Calculated properties

SCAN predicts that cubic perovskite CsCdF3 [Pm-3m] has a computed E_g of 3.97 eV. r²SCAN gives C1 Ge1 Pb4 Sn2 [P3m1] (1 + 1 superlattice) an average volume per atom of 31.7 Å3/atom. SCAN predicts that Ni1 Pd1 Si2 [Pmn2₁] (remark: doubtful: it includes the strain energy of another functional's geometry) has a formation enthalpy of -0.49 eV/atom. PET-MAD-S 1.6 (machine-learned potential) gives Si4 Ta1 Ti1 Zr2 [Pm] (2 + 2 superlattice) a formation enthalpy of -0.81 eV/atom. LDA predicts that Cu [Fm-3m] has an average volume per atom of 10.9 Å3/atom. Experimentally, it has a volume of 11.58 Å³/atom (diffraction). PBE0+D3(BJ) gives cubic SrTiO3 [Pm-3m] a computed E_g of 4.10 eV. Measurements on SrTiO3 (Pm-3m) find a band gap of 3.3 eV (cubic perovskite, indirect, approximate). GGA-PBE predicts that Nb1 Sc1 Si2 [Pmn2₁] has a crystal density of 4.860 g/cc, a mean distance to the closest neighbouring atom of 2.540 Å, a lattice parameter a of 3.685 Å, a lattice constant b of 6.955 Å, a cell length c of 5.174 Å and an average nearest-neighbor distance around Nb (CN = 7) of 2.694 Å. HSE06@PBE predicts that a two-dimensional crystal of In1 S1 has a computed E_g (direct) of 2.791 eV.